Simulation summary

PBE gives CoCuNi2 (R3m) (-2.4% strain applied along the [11-20] axis) a volume of 11.0 Å³/atom. PBE gives Ga2NP (P3m1) (P3m1 order with 12% unlike pairs) a volume of 16.1 Å³/atom. SevenNet-0 (machine-learned potential) gives CdMnO6Ti2 (R3) a volume of 11.7 Å³/atom. PBEsol predicts that C3Si (R3m) has a volume of 8.1 Å³/atom. PBEsol gives AgCl6Cs2Y (Fm-3m) ((001) in-plane biaxial strain of -1%) a volume of 29.2 Å³/atom. PBE predicts that ClCuGaP (I212121) ((001) in-plane biaxial strain of -1.5%) has a volume of 21.5 Å³/atom. RPBE predicts that CuHgO2 (P3m1) has a volume of 15.3 Å³/atom. MACE-MPA-0 (machine-learned potential) gives Ca2SbPO6 (Fm-3m) (at 4 GPa) a volume of 12.0 Å³/atom. PBE gives LuN3Sc2 (Immm) a volume of 12.2 Å³/atom. PBEsol predicts that Mg4CdZnO6 (P-3m1) has a volume of 10.0 Å³/atom. LDA predicts that AsClF4Sn4 (Cm) (under 1.5 GPa) has a volume of 18.5 Å³/atom. Experiment gives SrZrO3 (Pnma) a volume of 13.79 Å³/atom (diffraction). SevenNet-l3i5+D3(BJ) (machine-learned potential) gives tetragonal SrZrO3 (I4/mcm) a volume of 14.1 Å³/atom. Measurements on AgIn2 (I4/mcm) find a volume of 22.17 Å³/atom (diffraction). LDA predicts that AgIn2 (C2/m) has a volume of 20.9 Å³/atom. When Sr5Si3 (I4/mcm) is measured, the volume is 32.17 Å³/atom (298 K, diffraction). r2SCAN predicts that Sr5Si3 (I4/mcm) has a volume of 32.3 Å³/atom. MEAM (force field) predicts that Fe2Mn (P-3m1) has a volume of 12.0 Å³/atom. PBEsol gives CoBi (P63/mmc) a volume of 18.0 Å³/atom.